Simulation summary

ordered AlSe0.5S0.5 (P-6m2, No. 187); PBE+D4; hole effective mass (harmonic mean over directions): 0.513 m_0
TiMg2SiO6 (R3, No. 146), +3% uniaxial strain along [0001]; PBE (remark: without LO-TO splitting); highest Γ-point phonon frequency: 701 cm^-1
ordered Sc0.8Ga0.2N (C2/m, No. 12); r²SCAN+rVV10; formation energy per atom: -1.83 eV atom⁻¹
AlTiNd2O6 (P4/mmm, No. 123); PBE (remark: not the ground state); magnetization M: 0.68 μ_B/atom
HgCd2S3 (I-4m2, No. 119), -1% biaxial strain in the (001) plane; r2SCAN; average volume per atom: 25.6 A^3/atom
rock-salt SrTe, +2.4% uniaxial strain along [001], other dimensions held; GW (G₀W₀@PBE); calculated minimum direct band gap: 3.724 eV [experiment: unstrained SrTe (Fm-3m): smallest direct gap 3.6 eV (optical spectroscopy)]
GaLaSrO4 (I4mm, No. 107); r2SCAN; calculated VBM–CBM gap: 3.77 eV
vacancy-ordered double perovskite HfCs2I6; SevenNet-0+D3(BJ) (machine-learned potential); average volume per atom: 43.1 A^3/atom [experiment: volume 43.46 Å³/atom (diffraction)]
TaLi5O5 (C2/m, No. 12), +1.6% uniaxial strain along [100]; PBE; lattice constant a: 9.977 angstrom; cell parameter along the b axis: 4.009 angstrom; lattice parameter c: 5.850 angstrom; calculated density: 4.438 g/cm3; mean nearest-neighbour distance: 1.980 angstrom; smallest first-neighbour distance of tantalum: 1.997 angstrom
Mo (Im-3m); spline MEAM (force field); average volume per atom: 15.9 A^3/atom [experiment: volume 15.57 Å³/atom (diffraction)]
WMoS2Se2 (P-6m2), +1% uniaxial strain along [1-100]; PET-OMat-S+D3(BJ) (machine-learned potential); strain energy: 1.079 meV per atom; stress along the uniaxial loading direction (positive for tension): 1.841 GPa
Ba2TiSnO6 (Pmm2), -1.5% biaxial strain in the (001) plane; RPBE; calculated minimum direct band gap: 2.410 eV